DFT results

A sheet of HfSSe (P3m1) (2 layers) was studied in PBE+D3(BJ), where its E<sub>vac</sub> − E<sub>CBM</sub> equals 5.05 eV.
Within PBE, an isolated sheet of Sc<sub>3</sub>Sb<sub>5</sub>Te<sub>12</sub> (remark: doubtful) is found to have an E<sub>vac</sub> − E<sub>CBM</sub> of 4.42 eV.
Within PBEsol, the (100) facet of Sr<sub>2</sub>ZrTiO<sub>6</sub> (strontium zirconium titanium oxide) (No. 87) (slab thickness = 5.6 Å) is found to have an E<sub>vac</sub> − E<sub>CBM</sub> of 1.80 eV.
The (11-20) facet of LaAgO<sub>2</sub> (lanthanum silver oxide) (No. 166) (slab thickness = 7.6 Å) was studied in PBEsol, where its E<sub>vac</sub> − E<sub>CBM</sub> equals 1.74 eV.
the AgHF<sub>2</sub>(11-20) surface (No. 166) (slab thickness = 9.3 Å) was studied in PBE, where its E<sub>vac</sub> − E<sub>CBM</sub> equals 3.98 eV.
Within HSEsol, the (11-20) surface of Al2CTe (R3m) (12.7 Å film) is found to have an E<sub>vac</sub> − E<sub>CBM</sub> of 3.88 eV.
The (0001) surface of lonsdaleite (C) (P63/mmc) (6.2 Å film, hydrogen-capped) was studied in LDA, where its E<sub>vac</sub> − E<sub>CBM</sub> equals 1.11 eV.
An isolated sheet of In<sub>3</sub>Ga<sub>3</sub>Se<sub>4</sub>Te<sub>2</sub> was studied in PBE, where its E<sub>vac</sub> − E<sub>CBM</sub> equals 4.09 eV.
Within PBEsol, the ordered Si<sub>0.5</sub>Ge<sub>0.5</sub>(11-20) surface (No. 166) (H-capped slab of thickness 3.9 Å) is found to have an E<sub>vac</sub> − E<sub>CBM</sub> of 2.93 eV.
Experiment gives SnSe (orthorhombic (GeS-type, Pnma)) an electron affinity of 4.03 eV ((100) face, photoemission plus optical absorption). An isolated sheet of orthorhombic SnSe (No. 62) (1-layer) was studied in LDA, where its E<sub>vac</sub> − E<sub>CBM</sub> equals 3.73 eV.
Within r2SCAN, the ordered CdS<sub>0.5</sub>Se<sub>0.5</sub>(11-20) surface (No. 166) (slab thickness = 7.9 Å) is found to have an E<sub>vac</sub> − E<sub>CBM</sub> of 4.80 eV.
Within HSE06, the Br<sub>Se</sub> defect in a sheet of ordered AlSe<sub>0.5</sub>S<sub>0.5</sub> (1 in every 9 substituted) (remark: doubtful) is found to have an E<sub>vac</sub> − E<sub>CBM</sub> of 3.78 eV.
In experiments on SnO (P4/nmm), the electron affinity is 3.8 eV (printed film about 4 nm thick, UPS). Within HSE06, an isolated sheet of SnO (tin oxide) (No. 31) (1-layer) is found to have an E<sub>vac</sub> − E<sub>CBM</sub> of 2.60 eV.
Within HSE06, the Bi<sub>3</sub>SbSeTe<sub>5</sub>(010) surface (No. 8) (slab thickness = 8.6 Å) is found to have an E<sub>vac</sub> − E<sub>CBM</sub> of 4.16 eV.
the cubic LaH<sub>3</sub>(110) surface (slab thickness = 9.7 Å) was studied in PBE, where its E<sub>vac</sub> − E<sub>CBM</sub> equals 2.03 eV.
the ZrGeO<sub>4</sub>(100) surface (No. 119) (slab thickness = 3.9 Å) was studied in PBE, where its E<sub>vac</sub> − E<sub>CBM</sub> equals 4.60 eV.
the ordered Ga<sub>0.2</sub>Al<sub>0.8</sub>P(11-20) surface (No. 160) (slab thickness = 5.8 Å) was studied in SCAN, where its E<sub>vac</sub> − E<sub>CBM</sub> equals 5.13 eV.
Within PW91, a (001) film of LuN (about 10 Å thick, with Sc for the outermost Lu) is found to have an E<sub>vac</sub> − E<sub>CBM</sub> of 3.64 eV.
Within PBEsol, the CdZn<sub>2</sub>S<sub>2</sub>Se(100) surface (No. 119) (slab thickness = 9.9 Å) is found to have an E<sub>vac</sub> − E<sub>CBM</sub> of 4.06 eV.
Within rev-vdW-DF2, an isolated sheet of Sn<sub>2</sub>GeSe<sub>6</sub> (No. 12) (1-layer) is found to have an E<sub>vac</sub> − E<sub>CBM</sub> of 5.67 eV.
As measured, BaS (cubic, Fm-3m) has an electron affinity of 0.84 eV (800 K). The (110) surface of rock-salt BaS (Fm-3m) (13.7 Å film) was studied in r2SCAN, where its E<sub>vac</sub> − E<sub>CBM</sub> equals 1.77 eV.
Experimentally, BN (cubic, F-43m) has an electron affinity of -0.3 eV. An isolated sheet of BN (No. 42) (3 ML) was studied in rev-vdW-DF2, where its E<sub>vac</sub> − E<sub>CBM</sub> equals 2.09 eV.
Within PBEsol, the (11-20) surface of B2NP (R3m) (7.3 Å film) is found to have an E<sub>vac</sub> − E<sub>CBM</sub> of 4.92 eV.
Within r2SCAN, an isolated sheet of WSe<sub>2</sub> (tungsten selenide) is found to have an E<sub>vac</sub> − E<sub>CBM</sub> of 3.69 eV.